| Crystal | Symmetry | Case | lab value | Functional | Volume [Å³/atom] |
|---|---|---|---|---|---|
| ZrTi$_2$Pt$_3$Si$_3$ | P3m1 | under biaxial strain of -1% in the (0001) plane | - | PET-OMat-S (machine-learned potential) | 17.6 |
| delafossite PdCoO2 | R-3m | -0.8% biaxial strain in the (10-10) plane | - | HSE06 | 10.0 |
| TiCuAg | I4mm | - | - | SCAN+rVV10 | 14.7 |
| TiV$_4$W | F$\bar{4}$3m | under biaxial strain of -1% in the (001) plane | - | HSEsol | 13.7 |
| ZrHfSn | P4/nmm | - | - | PBEsol | 22.0 |
| InN | P-6m2 | - | InN (P63mc): volume = 15.39 Å³/atom (diffraction) | MS-B86bl | 13.3 |
| CaAgIn | I4/mmm | - | - | rMS-RPBEl | 26.9 |
| NbWRu6Si4 | #139 | - | - | r2SCAN | 13.3 |
| CdHgZn2Se4 | I-4 | - | - | LDA | 24.6 |
| Mg2YPd2 | I4/mmm | - | - | HSE06 | 20.3 |
| fluorite-type PtSn2 | Fm-3m | +2% biaxial strain in the (111) plane | unstrained PtSn2 (Fm-3m): volume = 22.25 Å³/atom (diffraction) | optB88-vdW | 24.7 |
| Rh$_3$AsP | I2$_1$2$_1$2$_1$ | - | - | r2SCAN | 14.6 |
| Cu$_2$HgSiSeTe$_3$ | Cm | under uniaxial strain of -1.2% in the [100] direction | - | HSE06 | 26.6 |
| BaSi$_2$ | P6/mmm | under uniaxial strain of -1% in the [11$\bar{2}$0] direction | unstrained BaSi2 (P6/mmm): volume = 26.87 Å³/atom (diffraction) | r2SCAN | 25.0 |
| CaGeP2 | I-42d | - | - | PBEsol | 22.3 |
| TaCu2 | Fmmm | - | - | r2SCAN+rVV10 | 13.5 |
| SrZn$_2$P$_2$ | P$\bar{3}$m1 | - | - | revTPSS | 20.3 |
| SrC$_2$ | C2/m | - | SrC2 (I4/mmm): volume = 19.09 Å³/atom (diffraction) | PBEsol | 18.7 |
| CsHS3 | P21 | - | - | HSE06 | 29.6 |
| Al3Cu3NbTa | P4mm | (001) in-plane biaxial strain of +1.5% | - | PET-OMAD-S (machine-learned potential) | 14.7 |
| Ag$_2$HgPbSe$_2$Te$_2$ | Fmm2 | - | - | PBEsol | 30.8 |
| C16 Zr$_2$Ni | I4/mcm | - | volume = 18.47 Å³/atom (diffraction) | LDA | 17.1 |
| NbIrCo$_2$ | P4/mmm | under biaxial strain of +0.8% in the (110) plane | - | r2SCAN+rVV10 | 13.0 |
| cubic Heusler MnNi$_2$Ga | - | - | - | r2SCAN+rVV10 | 11.9 |